With rVV10, we obtain for C4H9N7 (P21/m) (at 2 GPa) a volume per atom of 8 A^3/atom. In the lab, C4H9N7 (P21/m) at ambient pressure shows a volume of 9.42 Å³/atom (273 K, diffraction).
With EAM (force field), we obtain for orthorhombic FePtNi14 (Amm2) (biaxially strained by -1.5% in the (100) plane) a volume per atom of 11 A^3/atom.
With mBJ, we obtain for monoclinic BaSrLaBiO6 (Cm) (cell parameters taken from BaSrLaTaO6) (remark: doubtful) a harmonic mean of the directional hole effective masses of 1.129 m_e.
Calculations on A15 Cr3Rh (biaxially strained by +0.5% in the (001) plane) with r2SCAN yield an electronic density of states near the Fermi level (within about 0.2 eV) of 1.500 states/eV per atom, a strain energy of 1.034 meV atom⁻¹ and an average of the two in-plane principal stresses (tension taken as positive) of 2.605 GPa.
Calculations on tetragonal Al5WCo4 (P4/mmm) with vdW-DF3-opt1 yield a volume per atom of 12 A^3/atom.
With MACE-MPA-0+D3(BJ) (machine-learned potential), we obtain for orthorhombic Sb2TeO6 (Cmce) a wavenumber of the lowest-lying optical phonon at the Brillouin zone centre (negative if imaginary) of -110.1 cm-1.
Calculations on akimotoite (MgSiO3) (biaxially strained by -1.5% in the (11-20) plane) with HSE06 yield a strong-absorption onset (α = 10 μm⁻¹) of 9.152 eV, a 589 nm reflectivity of 6.110 %, a n(589 nm) of 1.657, an Im(ñ) at 589 nm of 0.000, a n(193 nm) of 1.765 and an Im(ñ) at 193 nm of 0.000. Measurements on unstrained MgSiO3 (clinoenstatite) find a refractive index of 1.66 (at 589 nm, single listed index).
With LDA, we obtain for V2Pt6B (Fm-3m) (remark: doubtful: it includes the strain energy of another functional's geometry) an E_f of -0.3 eV atom⁻¹.
With mBJ, we obtain for Cs2BaClI3 (Immm) an average electron effective mass of 0.92 m_e.
Calculations on monoclinic C7H5P (Pc) with r²SCAN+D3(BJ) yield an average electron effective mass of 2.16 m_e.
With PBEsol, we obtain for rhombohedral MgGeO3 (R3) (biaxially strained by -3.6% in the (0001) plane) a volume per atom of 9 A^3/atom. Measurements on unstrained MgGeO3 (C2/c) find a volume of 10.88 Å³/atom (293 K, diffraction).
Calculations on tetragonal Pd2CuIn (P4/mmm) with HSE06 yield an electronic density of states near the Fermi level (within about 0.2 eV) of 0.169 states/eV per atom, a mean carrier speed at the Fermi energy of 8.797 10⁵ m/s, a G_Hill of 55.11 GPa, a Young's modulus (Voigt–Reuss–Hill average) of 146.2 GPa, an elastic tensor component C11 of 190.4 GPa and an elastic tensor component C12 of 109.1 GPa.
Calculations on monoclinic Ga2F3 (C2/m) (under 16 GPa pressure) with HSE06 yield a theoretical lowest direct band-gap energy E_dir of 3.500 eV.
With r2SCAN, we obtain for tetragonal LaAu2ZnGe (P4/nmm) (cell parameters taken from LaAu2ZnSn) (remark: doubtful) an electronic density of states near the Fermi level (within about 0.2 eV) of 0.391 states/eV per atom.
With PBEsol, we obtain for Cu2In2Te3S (C2) (+2.4% uniaxial strain along [001]) a strain energy of 1.838 meV atom⁻¹ and a uniaxial stress σ (positive in tension) of 0.955 GPa.
Calculations on monoclinic ordered GeS0.625Se0.125Te0.25 (P2/m) with PBEsol yield a volume per atom of 21 A^3/atom.
With mBEEF, we obtain for NbW2Mo3Co7 (R3m) an electronic density of states near the Fermi level (within about 0.4 eV) of 0.999 states/eV per atom, a degree of spin polarisation around E_F of -12.50 % and a maximum local spin moment of 1.811 μB.
Calculations on Li3AgF6 (R3) with r2SCAN yield a lattice parameter along the a axis of 5.082 Å, a c-axis length of 13.83 Å, a density of 3.907 g cm⁻³ and a mean distance to the closest neighbouring atom of 1.950 Å.
Calculations on beta-GaSe (P63/mmc) (+0.5% uniaxial strain along [0001]) with LDA yield a median optical transition energy E_med of 4.449 eV.
With TM, we obtain for orthorhombic Ta4CrMo (Amm2) a volume per atom of 16 A^3/atom.
With PBEsol+DMFT, we obtain for Fe7InN2 (Fm-3m) (+1.5% biaxial strain in the (001) plane, other dimensions held) a largest long-lived d-shell local moment in the paramagnetic state of 2.744 μB and a maximum equal-time d-shell moment of 2.904 μB.
With r2SCAN, we obtain for trigonal Ge5Si10C (P3m1) (biaxially strained by +1% in the (0001) plane) a lattice parameter along the a axis of 3.841 Å, a c-axis length of 25.11 Å, a density of 3.395 g cm⁻³, a mean distance to the closest neighbouring atom of 2.307 Å, a minimum first-shell distance around Si of 1.926 Å and a distance from silicon to the furthest atom in its first coordination sphere of 2.421 Å.
Calculations on orthorhombic Mn3FeCo2Ni6 (Pmm2) (+2% biaxial strain parallel to (001), zero out-of-plane strain) with HISS yield an electronic density of states near the Fermi level (within about 0.4 eV) of 0.408 states/eV per atom, a degree of spin polarisation around E_F of -56.01 % and a maximum local spin moment of 3.955 μB.
With GFN1-xTB (tight binding), we obtain for karrooite (MgTi2O5) (Cmcm) (biaxially strained by -1.6% in the (010) plane) a harmonic mean of the directional hole effective masses of 0.758 m_e, a strain energy of 3.733 meV atom⁻¹ and an average of the two in-plane principal stresses (tension taken as positive) of -3.816 GPa.